DFT results

1. rock-salt YSb (Fm-3m): WC density of electronic states g(E) within roughly 0.2 eV on either side of the Fermi level 0.148 states/eV per atom
2. Al2GaInO6 (Cm, #8), -3% biaxial strain in (010), no Poisson relaxation: HSE06 calculated energy gap 5.09 eV
3. HfN4Sc3 (Pm-3m, #221), +1.5% uniaxial strain parallel to [001]: PBE theoretical density 6.616 g cm⁻³, mean nearest-neighbour distance 2.250 Å, minimum distance from Hf to its nearest neighbors 2.250 Å, d_max from Hf to its first coordination shell 2.290 Å, average strain perpendicular to the loading direction -0.295 %
4. CNbSiTa (Pmm2, #25): r²SCAN mean atomic volume 14.6 A^3/atom
5. Te8Ti3W (P-6m2, #187): rVV10 compression modulus 36 GPa
6. K4HI3 (P4/mmm), on the lattice of K4HBr3: PBE0@PBE calculated E_g^dir 5.554 eV
7. ordered Sc0.75Al0.25N (C2/m, #12), under +2.25% shear between [100] and [010]: PBE mean nearest-neighbour distance 2.154 Å, minimum distance from Al to its nearest neighbors 2.104 Å, d_max from Al to its first coordination shell 2.187 Å
8. PtRu5 (Pmmn, #59), under biaxial strain of +1.5% in the (001) plane: MACE-MPA-0 (machine-learned potential) energy relative to the unstrained structure 12.79 meV/atom, average of the two in-plane principal stresses (tension taken as positive) 9.397 GPa
9. O5SnW (Cc, #9), -3% uniaxial strain parallel to [010]: TPSS (remark: doubtful) reciprocal of the direction-averaged inverse hole effective mass 7.561 m0
10. WCrP2Cl2 (P-6m2): LDA (VWN) density of electronic states g(E) within roughly 0.2 eV on either side of the Fermi level 0.825 states/eV per atom
11. ordered In0.5Al1.5O3 (R3, #146), under biaxial strain of -1.5% in the (11-20) plane: SevenNet-0+D3(BJ) (machine-learned potential) energy relative to the unstrained structure 4.997 meV/atom, average of the two in-plane principal stresses (tension taken as positive) -5.732 GPa
12. GaIn3PSb3 (Pmm2, #25), under biaxial strain of +0.75% in the (001) plane: MACE-MPA-0 (machine-learned potential) energy relative to the unstrained structure 0.612 meV/atom, average of the two in-plane principal stresses (tension taken as positive) 0.408 GPa
13. Al2AsInSb2 (Imm2, #44): r²SCAN calculated E_g^dir 1.004 eV
14. AlCo8Ta3 (R3m, #160): PBEsol ΔE_f -0.27 eV atom⁻¹
15. CuGa2LiS4 (Ama2, #40): PBE+D3(BJ) (remark: doubtful: it includes the strain energy of another functional's geometry) ΔE_f -0.83 eV atom⁻¹
16. Mo3P5TaW (P3m1, #156), under biaxial strain of -2.4% in the (10-10) plane: PBEsol mean atomic volume 14.0 A^3/atom
17. ordered NaBr0.25Cl0.75 (Pm-3m, #221), under biaxial strain of +1.5% in the (001) plane: PBEsol theoretical density 2.458 g cm⁻³, mean nearest-neighbour distance 2.824 Å, minimum distance from Br to its nearest neighbors 2.824 Å, d_max from Br to its first coordination shell 2.884 Å, lattice strain perpendicular to the (001) planes -0.601 %
18. In3N4Y (Pmmm, #47): RPBE (remark: doubtful) density of electronic states g(E) within roughly 0.2 eV on either side of the Fermi level 0.009 states/eV per atom
19. Br6CdSn, ultrathin sheet: r²SCAN calculated E_g^dir 2.428 eV
20. CuGa8Y2 (P4/mmm, #123): PET-MAD-S 1.6 (machine-learned potential) mean atomic volume 18.4 A^3/atom
21. nickel fluoride, ultrathin sheet: PBE (remark: without LO-TO splitting) highest-frequency Γ mode without LO–TO splitting 417 cm^-1
22. LiNa3S4Zn2 (Imm2, #44), +1.6% uniaxial strain parallel to [100]: PBEsol CBM effective mass 0.22 m0
23. 10H-ZnS (P63mc), +3% biaxial strain in the (10-10) plane: Stillinger-Weber (force field) energy relative to the unstrained structure 10.11 meV/atom, average of the two in-plane principal stresses (tension taken as positive) 2.814 GPa
24. Pt2In3Al (Cmmm): AM05 density of electronic states g(E) within roughly 0.4 eV on either side of the Fermi level 0.394 states/eV per atom
25. gallium oxide (P3_121, #152): PBEsol calculated energy gap 1.68 eV; vs observed: Ga2O3 (C2/m): band gap 4.8 eV (approximate)
26. CaFe4Ti (F-43m, #216): PBE (remark: doubtful) net spin moment 0.88 μB/atom
27. rammelsbergite (NiAs2) (Pnnm), +1.6% biaxial strain in the (001) plane: PBEsol mean atomic volume 16.3 A^3/atom; vs observed: unstrained NiAs2 (Pnnm): volume 16.29 Å³/atom (diffraction)
28. GaLaNi2Si (I4mm, #107): PBE ΔE_f -0.66 eV atom⁻¹
29. H4Na2NiO10Se2 (P-1, #2), under biaxial strain of +2% in the (100) plane: r²SCAN0 net spin moment 0.11 μB/atom
30. NbW3S7Se (P3m1): PBE+D3(BJ) density of electronic states g(E) within roughly 0.4 eV on either side of the Fermi level 0.189 states/eV per atom
31. AgBr (F-43m): PET-OMAD-S (machine-learned potential) mean atomic volume 28.9 A^3/atom; vs observed: AgBr (Fm-3m): volume 24.04 Å³/atom (diffraction)
32. Cu3ScSe3 (R-3, #148): HSEsol calculated E_g^dir 1.792 eV